First-principles data

[DFT-PBEsol] TlGaBi2 (space group No. 115) (remark: without LO-TO splitting): ω_max(Γ) = 86 1/cm
[DFT-HSE06] MoSTe, two-dimensional (2D) nanosheet (remark: doubtful): electron affinity χ = 3.1 eV
[DFT-PBE] PdNiGeSi (space group No. 31), (001) biaxial strain, ε_∥ = +4.5%, ε_⊥ = 0: density of states N(E) averaged over approximately E_F ± 0.2 eV = 0.312 states/eV per atom, strain energy per atom = 50.63 meV per atom, average in-plane stress (tensile positive) = 11.05 GPa
[DFT (LDA)] NbZr2SiO8 (space group No. 82): calculated VBM–CBM gap = 0.0 eV
[DFT (LDA)] zinc telluride (space group No. 186), (0001) in-plane biaxial strain of +2%: calculated VBM–CBM gap = 0.9 eV; vs experiment: unstrained ZnTe (F-43m): band gap = 2.26 eV
[DFT-PBE] MoReS2Se2, two-dimensional (2D) nanosheet, both in-plane lattice constants changed by +0.5%: mean nearest-neighbour distance = 2.439 Å, thickness excluding van der Waals radii = 3.402 Å, shortest center-to-vertex distance in the Re coordination polyhedron = 2.373 Å, maximum first-shell bond length around rhenium = 2.551 Å
[DFT-PBE] α-manganese arsenide (space group No. 194): volume per atom = 16 Å³/atom; vs experiment: MnAs (Pnma): volume = 16.73 Å³/atom (diffraction)
[MACE-MPA-0 (machine-learned potential)] Hf2Ti2NbN5 (space group Cm), -1% uniaxial strain along [001]: strain energy per atom = 1.208 meV per atom, σ_uniaxial (tensile > 0) = -3.613 GPa
[MACE-MPA-0 (machine-learned potential)] C5Si7 (space group No. 156) (remark: without LO-TO splitting): ω_max(Γ) = 716 1/cm
[DFT-PBE] zinc blende beryllium sulfide (remark: without LO-TO splitting): ω_max(Γ) = 561 1/cm
[r²SCAN+rVV10] yttrium monochloride (space group No. 186): ΔE relative to R-3m = 163.7 meV per atom
[DFT-PBE] NaBiO2 (space group No. 166): theoretical density = 7.030 g/cm3, mean nearest-neighbour distance = 2.469 Å, a-axis lattice constant = 3.543 Å, c-axis length = 17.20 Å, average of the 6 shortest interatomic distances from the Na site = 2.560 Å